Calculations on CdBe3S2Se2 (space group P3m1) with PET-OMAD-S (machine-learned potential) yield a bulk modulus of 72 GPa.
With PBE, we obtain for CuO (space group P63mc) a bulk modulus of 128 GPa.
With PET-MAD-S 1.6 (machine-learned potential), we obtain for TaNbC2 (space group P-6m2) a bulk modulus of 227 GPa.
Calculations on ZrWB4 (space group #187) with PET-OMat-S (machine-learned potential) yield a bulk modulus of 253 GPa.
With PET-OMat-S (machine-learned potential), we obtain for GeSn5N8 (space group R-3m) a bulk modulus of 161 GPa.
With PET-OMat-S (machine-learned potential), we obtain for Cd6S5Te (space group #156) a bulk modulus of 49 GPa.
Calculations on NbRuMo (space group #156) with MACE-MPA-0 (machine-learned potential) yield a bulk modulus of 264 GPa.
With r2SCAN, we obtain for cubic double perovskite BYNO a bulk modulus of 148 GPa.
Calculations on TiMoC (space group #160) with SevenNet-0 (machine-learned potential) yield a bulk modulus of 173 GPa.
With MACE-MPA-0 (machine-learned potential), we obtain for Sn5Si3 (space group #215) (constrained to the Sn5Ge3 lattice) a bulk modulus of 41 GPa.
Calculations on PtIn2 (space group #225) with PET-OMAD-S (machine-learned potential) yield a bulk modulus of 99 GPa.
With PET-OMAD-S (machine-learned potential), we obtain for TiWC (space group #156) a bulk modulus of 230 GPa.
Calculations on K3Mo2O7I (space group P63/mmc) with PBEsol yield a bulk modulus of 25 GPa.
With PBEsol, we obtain for simple cubic arsenic a bulk modulus of 91 GPa. As measured, As (R-3m) has a bulk modulus of 59 GPa.
Calculations on NbMoC (space group P4/nmm) with MACE-MPA-0 (machine-learned potential) yield a bulk modulus of 281 GPa.
Calculations on Hf3Ti5N8 (space group #99) with SevenNet-l3i5 (machine-learned potential) yield a bulk modulus of 250 GPa.
With SevenNet-l3i5 (machine-learned potential), we obtain for Cs4GaNbBr12 (space group #166) a bulk modulus of 7 GPa.
With PET-OMAD-S (machine-learned potential), we obtain for gamma-Ge3N4 (space group Fd-3m) a bulk modulus of 219 GPa. In the lab, it shows a bulk modulus of 322 GPa (laser ultrasonics).
Calculations on Li2FeCuO4 (space group #119) with PET-OMat-S (machine-learned potential) yield a bulk modulus of 131 GPa.
Calculations on MgHgSeTe (space group #25) (constrained to the CdHgSeTe lattice) with PBE yield a bulk modulus of 31 GPa.
Calculations on B1 magnesium sulfide with MACE-MPA-0 (machine-learned potential) yield a bulk modulus of 75 GPa. In experiments on it, the bulk modulus is 78.9 GPa (powder, high-pressure equation of state).
Calculations on bcc lithium with AM05 yield a bulk modulus of 12 GPa. In the lab, Li (Im-3m) shows a bulk modulus of 12.1 GPa.
Calculations on BaSr2Hf3O9 (space group #123) with PBEsol yield a bulk modulus of 175 GPa.
With MACE-MPA-0 (machine-learned potential), we obtain for Al5N2P2As (space group #119) (remark: doubtful: it relaxed to a cell whose proportions differ from the given one's by over 8%) a bulk modulus of 105 GPa.
Calculations on Hg2Zn2SeTe3 (space group #6) with Stillinger-Weber (force field) yield a bulk modulus of 51 GPa.
Calculations on Ge3SiC (space group #160) with GFN1-xTB (tight binding) yield a bulk modulus of 85 GPa.
With rev-vdW-DF2, we obtain for 1T-platinum diselenide a bulk modulus of 60 GPa.
With GFN1-xTB (tight binding), we obtain for GaP (gallium phosphide) (space group #205) a bulk modulus of 64 GPa. In the lab, GaP (F-43m) shows a bulk modulus of 88.7 GPa.
Calculations on Y3SiF5 (space group #189) with PET-MAD-S 1.6 (machine-learned potential) yield a bulk modulus of 61 GPa.
Calculations on Hf2Nb2CrN5 (space group #160) with SevenNet-0 (machine-learned potential) yield a bulk modulus of 249 GPa.
With PET-MAD-S 1.6 (machine-learned potential), we obtain for In2Al3P4As (space group #160) a bulk modulus of 71 GPa.
Calculations on Y2AgGa (space group #123) with PBEsol yield a bulk modulus of 73 GPa.